DFT results

Crystal & Space group & System & lab value & Functional & Remark & Result \\
\hline
Ca4As2ClI & R-3m & - & - & PET-OMat-S (machine-learned potential) & without LO-TO splitting & highest zone-center phonon 231 cm-1 \\
tetragonal Al$_{6}$As$_{5}$Sb & P-4m2, no. 115 & under an applied pressure of 1 GPa & - & r2SCANh & - & calculated smallest direct gap 1.863 eV \\
Lu3Y2GaN6 & P-6m2 & - & - & DFT-r2SCAN & - & density 7.647 g/cm³; mean distance to the nearest neighbour 2.209 Å; lattice constant a 3.905 Å; lattice constant c 14.09 Å; mean distance from the Lu site to its 5 nearest neighbours 2.292 Å \\
trigonal V$_{2}$WSiC$_{4}$ & P3m1, no. 156 & - & - & DFT-HSE06 & - & lowest optical phonon at the zone centre (negative if imaginary) 86.82 cm⁻¹ \\
AgCNSe & Pnnm & on the lattice of AgCNS & - & DFT-PBEsol & - & calculated band gap 1.95 eV \\
tetragonal Al$_{4}$Ta$_{2}$Sc & I4/mmm, no. 139 & - & - & DFT-HSE06 & - & lowest optical phonon at the zone centre (negative if imaginary) 135.4 cm⁻¹ \\
Ruddlesden–Popper Ti$_{3}$Sr$_{4}$O$_{10}$ & - & - & Ti3Sr4O10 (I4/mmm): band gap = 3.39 eV (film, 49.3 nm, in the basal plane, ellipsometry and reflectivity) & LC-ωPBE+SOC & - & calculated band gap 8.66 eV \\
Ba2Ag2S2Se & C2/m & - & - & DFT-r2SCAN & - & volume 28.6 Å³/atom \\
hexagonal SnInPd & P6$_{3}$mc, no. 186 & - & - & PET-OMat-S (machine-learned potential) & - & volume 23.2 Å³/atom \\
orthorhombic InAg$_{2}$Ba$_{2}$ & Immm, no. 71 & - & - & DFT-r2SCAN & doubtful: two programs disagree under PBEsol & lattice constant c 10.09 Å \\
trigonal InGeAsS & P3m1, no. 156 & - & - & r2SCAN+rVV10 & - & electron effective mass 0.14 m_e \\
LiLaSe2 & R-3m & - & - & SevenNet-l3i5 (machine-learned potential) & - & lowest optical phonon at the zone centre (negative if imaginary) 65.08 cm⁻¹ \\